Simulation summary

indium gallium telluride (InGaTe2), sheet by PBE -> electron effective mass m* 0.13 m₀
Ba2SrTi3O9 [Cmmm], at 5 GPa by r2SCAN -> electron effective mass m* 0.61 m₀
InSb3Se2Te4 [Cm] by PBE+D3(BJ) -> formation enthalpy -0.19 eV per atom
barium titanium vanadium sulfide (Ba2TiVS6) [P-3m1] by PBEsol -> cell length a 6.661 angstrom, lattice constant c 5.574 angstrom, density 4.386 g/cm^3, mean nearest-neighbor separation 2.562 angstrom
magnesium zinc oxide (Mg2Zn3O5) [R3m] by PBE -> electron effective mass m* 0.22 m₀
scandium gallium aluminum oxide (ScGa2AlO6) [R3] by SevenNet-l3i5 (machine-learned potential) -> G_VRH 84.15 GPa, polycrystalline Young's modulus (Hill) 220.1 GPa, elastic stiffness constant C11 335.2 GPa, elastic stiffness constant C12 156.0 GPa, elastic stiffness constant C13 111.4 GPa, elastic stiffness constant C33 298.3 GPa
scandium zinc aluminum oxide (ScZnAlO4) [R3m], biaxially strained by -3% in the (0001) plane, cell otherwise fixed by HSE06+D3(BJ)-ATM -> calculated band gap E_g 5.33 eV
wolframite WNiO4, +3% uniaxial deformation along [100] by r2SCAN (remark: not the ground state) -> cell length a 4.720 angstrom, lattice parameter b 5.597 angstrom, lattice constant c 4.871 angstrom, density 7.910 g/cm^3, mean nearest-neighbor separation 1.878 angstrom, smallest first-neighbour distance of oxygen 1.805 angstrom; vs experiment: WNiO4 (P2/c): a = 4.6, b = 5.666, c = 4.912 Å (powder X-ray diffraction, on the paper's own axes)
tungsten molybdenum telluride (WMo3Te8) [Imm2], -1% uniaxial deformation along [100] by rev-vdW-DF2 (remark: doubtful) -> orientationally averaged effective hole mass (harmonic average) 0.656 m₀
Ta5Cr3Al2C6 [P3m1], -1.5% biaxial strain in the (0001) plane by PBE -> cell length a 3.037 angstrom, lattice constant c 23.60 angstrom, density 10.46 g/cm^3, mean nearest-neighbor separation 2.214 angstrom, smallest first-neighbour distance of chromium 2.086 angstrom, maximum first-shell bond length around chromium 2.104 angstrom
HfTiSi4 [F222] by PET-OMat-S (machine-learned potential) -> lowest optical-branch frequency at the BZ center (negative for an imaginary mode) 152.6 cm⁻¹
tantalum titanium silicide (TaTiSi2) [Cmmm], -3% (001) biaxial strain by PBEsol -> maximum first-shell bond length around titanium 2.880 angstrom, relative change in the (001) interplanar spacing 3.138 %
CsCl-type AlRu by PBE -> density of states within about 0.2 eV of the Fermi energy 0.808 states/eV per atom, average v_F 5.500 10⁵ m/s
β-GaSe by LDA -> calculated band gap E_g 0.60 eV; vs experiment: band gap = 2.0 eV
Sn3S5Se [P3m1] by PBE+D3(BJ) -> orientationally averaged effective hole mass (harmonic average) 0.550 m₀
hafnium titanium silicide (HfTi5Si6) [Pmmm], at a pressure of 10 GPa by rSCAN -> density of states within about 0.4 eV of the Fermi energy 0.498 states/eV per atom
Cd3Be2S4Te [I-4m2] by PBEsol (remark: doubtful) -> mean electronic dielectric constant ε_∞ 7.188, orientationally averaged refractive index in the long-wavelength limit 2.681
InBCO, sheet by PBE (remark: doubtful) -> electron affinity (EA) 6.88 eV
BaMgPCl [P4/nmm] by MACE-MPA-0 (machine-learned potential) -> average volume per atom 26.8 A^3/atom
B2 NiAl by r2SCAN -> elastic stiffness constant C13 149.8 GPa, elastic stiffness constant C33 232.1 GPa, elastic stiffness constant C44 134.9 GPa, Poisson's ratio (Voigt–Reuss–Hill average) 0.297, polycrystalline longitudinal sound velocity 6.892 km s⁻¹, v_t (polycrystal) 3.706 km s⁻¹; vs experiment: C44 = 116 GPa, Poisson's ratio = 0.313 (polycrystal, 295 K)
Fe2SSe [P4mm] by r2SCAN+rVV10 (remark: doubtful) -> density of states within about 0.2 eV of the Fermi energy 0.537 states/eV per atom, average v_F 3.017 10⁵ m/s
RbIF2 [R-3m] by PBEsol -> density 4.262 g/cm^3, mean nearest-neighbor separation 2.276 angstrom, cell length a 5.875 angstrom, lattice constant c 9.789 angstrom, mean bond length between the Rb site and its 2 nearest neighbours 2.790 angstrom
InLiO [P4/mmm], +1.6% biaxial strain in the (110) plane, other dimensions held by LDA -> mean nearest-neighbor separation 2.131 angstrom, smallest first-neighbour distance of lithium 2.072 angstrom, maximum first-shell bond length around lithium 2.106 angstrom
ZrHfCN [P3m1] by PET-OMAD-S (machine-learned potential) -> formation enthalpy -0.89 eV per atom